DFT results

crystal  symmetry  case  observed  method  result
ordered Al₁.₅Ga₀.₅O₃  R3, no. 146  at a pressure of 4 GPa  Al1.5Ga0.5O3 (alloy, R-3c): band gap 7.88 eV (film, XPS energy-loss onset)  GW (G0W0 from PBE)  calculated direct gap E_g,dir 7.634 eV
TaNbO₅  Pmc2₁, no. 26  (010)-plane biaxial strain: -1.5%  -  HSE06@PBE  calculated E_g 4.74 eV